Crystal; Symmetry; Theory; Remark; Result; experimental value
trigonal strontium digermanide; -; OFR2; -; "lattice constant a 4.088 Å; lattice constant c 5.121 Å"; a = 4.104, c = 5.165 Å (experimental value quoted from Evers et al.)
orthorhombic BaSi2O5 (barium disilicate); Pnma; DFT (PBEsol); -; "lattice constant a 13.460 Å; lattice constant b 7.682 Å; lattice constant c 4.627 Å"; a = 13.512, b = 7.69, c = 4.634 Å (diffraction, on the paper's own axes)
lacunar spinel GaMo4S8; F-43m; DFT-LDA; -; lattice constant a 9.592 Å; a = 9.74 Å (diffraction)
orthorhombic CsCuS3Zr; Cmcm; MS2; -; "lattice constant a 3.771 Å; lattice constant b 15.547 Å; lattice constant c 9.791 Å"; a = 3.781 Å (single crystal, 293 K, single-crystal X-ray diffraction, on the paper's own axes)
tetragonal CaWO4 (calcium tungstate); I41/a; BEEF-vdW; -; "lattice constant a 5.331 Å; lattice constant c 11.627 Å"; a = 5.242, c = 11.372 Å (scheelite, 298 K, X-ray diffraction)
rhombohedral CsGeBr3; R3m; r²SCAN+D4; -; "lattice constant a 7.888 Å; lattice constant c 9.987 Å"; a = 7.899, c = 9.998 Å (powder X-ray diffraction)
hexagonal Rh3Th7; P63mc; rVV10; -; "lattice constant a 10.166 Å; lattice constant c 6.385 Å"; a = 10.031, c = 6.287 Å (D102)
cubic KNbO3 (potassium niobate); Pm-3m; LAK; -; lattice constant a 4.019 Å; a = 4.021 Å (cubic perovskite, high-temperature cubic phase)
Cr3Si; Pm-3n; vdW-DF-cx; -; lattice constant a 4.475 Å; a = 4.56 Å
rocksalt europium selenide; -; vdW-DF-cx; -; lattice constant a 6.002 Å; a = 6.195 Å
θ-Al13Fe4; -; DFT (PBEsol); -; "lattice constant a 15.312 Å; lattice constant b 7.960 Å; lattice constant c 12.330 Å; cell angle β 107.67 degrees"; a = 15.495, b = 8.084, c = 12.491 Å (monoclinic, powder XRD, on the paper's own axes)
NbAu2; P6/mmm; MS2; -; "lattice constant a 4.616 Å; lattice constant c 2.732 Å"; a = 4.61, c = 2.72 Å (diffraction)
ScRh3; Pm-3m; r²SCANh; -; lattice constant a 3.883 Å; a = 3.898 Å (ordered Cu3Au type)
cubic Mn3Si (trimanganese silicide); Fm-3m; r²SCAN+D3; -; lattice constant a 5.619 Å; a = 5.715 Å (diffraction)
monoclinic germanium phosphide; -; revPBE; it relaxed far from the starting structure; "lattice constant a 21.884 Å; lattice constant b 3.677 Å; lattice constant c 12.137 Å; cell angle β 124.43 degrees"; a = 15.14, b = 3.638, c = 9.19 Å (on the paper's own axes)
312 MAX phase C2GeTi3; -; vdW-DF3-opt2; -; "lattice constant a 3.081 Å; lattice constant c 17.750 Å"; a = 3.09, c = 17.764 Å (powder X-ray diffraction)